According to rev-vdW-DF2, Hf3Se4Te4Zr (P3m1) has a near-Fermi-level density of states (DOS, window half-width ≈ 0.4 eV) of 0.262 states/eV per atom.
When CoFe0.5Al0.5 (Pm-3m) is measured, the ordered moment is 2.68 μB (film, 10 nm, for Fe, 300 K, XMCD sum rules). At the OFR2 level, Co2FeAl (Fm-3m) shows a near-Fermi-level density of states (DOS, window half-width ≈ 0.4 eV) of 0.287 states/eV per atom, a spin polarization ratio near the Fermi energy of 41.76 % and a maximum spin magnetic moment on a single atom of 2.757 Bohr magnetons.
At the r2SCAN level, a neutral Pd vacancy in PdAuO2 (P63/mmc) (32-atom cell) shows a near-Fermi-level density of states (DOS, window half-width ≈ 0.4 eV) of 0.441 states/eV per atom.
At the vdW-DF level, a neutral vacant As site in As2Te5 (C2/m) (supercell size: 35 atoms) shows a near-Fermi-level density of states (DOS, window half-width ≈ 0.4 eV) of 0.336 states/eV per atom.
At the PBEsol level, Au on the Fe site (next to 8 Fe) in Fe3Ge (Fm-3m) (site fraction 1/24) shows a near-Fermi-level density of states (DOS, window half-width ≈ 0.4 eV) of 0.862 states/eV per atom, a spin polarization ratio near the Fermi energy of -4.57 %, a total spin moment ms of the cell of 39.09 Bohr magnetons and a maximum spin magnetic moment on a single atom of 2.576 Bohr magnetons.
According to PBEsol, Cr on the vanadium site in CuV3 (Pm-3n) (site fraction 1/24) has a near-Fermi-level density of states (DOS, window half-width ≈ 0.4 eV) of 1.354 states/eV per atom, a spin polarization ratio near the Fermi energy of 1.50 % and a maximum spin magnetic moment on a single atom of 0.175 Bohr magnetons.
At the PBEsol level, Pb on the Nb site in CGaNb2 MAX phase (site fraction 1/16) shows a near-Fermi-level density of states (DOS, window half-width ≈ 0.4 eV) of 0.433 states/eV per atom.
At the r²SCAN+SOC level, Sr5Al6 (P-6m2) shows a near-Fermi-level density of states (DOS, window half-width ≈ 0.4 eV) of 0.569 states/eV per atom.
At the r²SCAN-L level, a neutral Al antisite on the Nb site in AlCuNbNi (F-43m) (supercell size: 32 atoms) shows a near-Fermi-level density of states (DOS, window half-width ≈ 0.4 eV) of 0.462 states/eV per atom.
At the HSE06 level, a neutral Ge vacancy (site 2 of 2) in Mo12PtGe3 (Pmmm) (32-atom cell) shows a near-Fermi-level density of states (DOS, window half-width ≈ 0.4 eV) of 0.431 states/eV per atom.
According to r2SCAN, Br on the Te site in Te4Ti5 (I4/m) (site fraction 1/12) has a near-Fermi-level density of states (DOS, window half-width ≈ 0.4 eV) of 0.806 states/eV per atom.
According to PBEsol, Ge on the Al site (7-fold site) in Al3Pd4Y (R-3m) (site fraction 1/12) has a near-Fermi-level density of states (DOS, window half-width ≈ 0.4 eV) of 0.413 states/eV per atom.
At the rVV10 level, HfSe4Te2VZr (P1) shows a near-Fermi-level density of states (DOS, window half-width ≈ 0.4 eV) of 0.506 states/eV per atom, a spin polarization ratio near the Fermi energy of 60.19 %, a maximum spin magnetic moment on a single atom of 1.453 Bohr magnetons and an E_mix (ref. HfZrVTe6 and HfZrVSe6, both R3) of 6.021 meV per atom.
At the PBEsol level, Ge on the Ga site in GaTi6Zn (Pm-3) (site fraction 1/4) shows a near-Fermi-level density of states (DOS, window half-width ≈ 0.4 eV) of 1.162 states/eV per atom.
According to r2SCAN, Ge on the Al site in Al3Hf2Rh (R-3m) (dopant: Ge, 8.33%) has a near-Fermi-level density of states (DOS, window half-width ≈ 0.4 eV) of 0.668 states/eV per atom.
At the r2SCAN level, Fe2Ti3Zn (P4/mmm) shows a near-Fermi-level density of states (DOS, window half-width ≈ 0.4 eV) of 0.488 states/eV per atom.
According to rev-vdW-DF2, a neutral vacant Si site (site 2 of 7) in C2Si7Sn (Cm) (supercell size: 30 atoms) has a near-Fermi-level density of states (DOS, window half-width ≈ 0.4 eV) of 0.109 states/eV per atom.
At the r2SCAN level, C4Ta3Zr5 (Cm) shows a near-Fermi-level density of states (DOS, window half-width ≈ 0.4 eV) of 0.541 states/eV per atom.
At the HSE06 level, Ge on the P site in NiAs-type AlP (P63/mmc) (site fraction 1/24) shows a near-Fermi-level density of states (DOS, window half-width ≈ 0.4 eV) of 0.132 states/eV per atom.
According to PBEsol, Ca2GaRh4Sn3 (C222) has a near-Fermi-level density of states (DOS, window half-width ≈ 0.4 eV) of 0.498 states/eV per atom.
According to PBEsol, a neutral In-on-Sb antisite in In3SbSe2 (I4/mmm) (30-atom cell) has a near-Fermi-level density of states (DOS, window half-width ≈ 0.4 eV) of 0.323 states/eV per atom.
According to SCAN, Bi3Hf (Cmcm) has a near-Fermi-level density of states (DOS, window half-width ≈ 0.4 eV) of 0.532 states/eV per atom.
At the r2SCAN level, Pd3SiSr3 (P-1) shows a near-Fermi-level density of states (DOS, window half-width ≈ 0.4 eV) of 0.434 states/eV per atom.
At the TM level, Pb on the In site in AuIn2Ni2 (P4/mbm) (site fraction 1/12) shows a near-Fermi-level density of states (DOS, window half-width ≈ 0.4 eV) of 0.492 states/eV per atom.
According to r²SCAN+SOC, Nb on the Ta site (11-fold site) in Cu4Ge4Ta5 (P-1) (site fraction 1/10) has a near-Fermi-level density of states (DOS, window half-width ≈ 0.4 eV) of 0.279 states/eV per atom.
At the HSE03 level, a neutral Se vacancy (site 2 of 3) in Hf4SSe3Te4 (Pm) (24-atom cell) shows a near-Fermi-level density of states (DOS, window half-width ≈ 0.4 eV) of 0.261 states/eV per atom.
At the HSEsol level, Nb4O5 (P42/nmc) (remark: doubtful: a missing or small moment may come from starting with too little spin, or none) shows a near-Fermi-level density of states (DOS, window half-width ≈ 0.4 eV) of 0.164 states/eV per atom.
According to rev-vdW-DF2, a neutral Y interstitial in LaYPS (R3m) (52-atom cell) has a near-Fermi-level density of states (DOS, window half-width ≈ 0.4 eV) of 0.410 states/eV per atom.
According to HSE06, P on the C site (next to 4 Si) in C3Si2W (P3m1) (site fraction 1/12) has a near-Fermi-level density of states (DOS, window half-width ≈ 0.4 eV) of 0.235 states/eV per atom.
According to rev-vdW-DF2, C15 Mo2Zr (Fd-3m) has a near-Fermi-level density of states (DOS, window half-width ≈ 0.4 eV) of 0.652 states/eV per atom.
According to PBEsol, a neutral Zr antisite on the Cu site in CuPZr2 (Amm2) (supercell size: 28 atoms) has a near-Fermi-level density of states (DOS, window half-width ≈ 0.4 eV) of 0.613 states/eV per atom.
According to r2SCAN, Cd substituting for Au (site 2 of 3) in La2Au4CuGa3 (P-4m2) (1 in 16) has a near-Fermi-level density of states (DOS, window half-width ≈ 0.4 eV) of 0.516 states/eV per atom.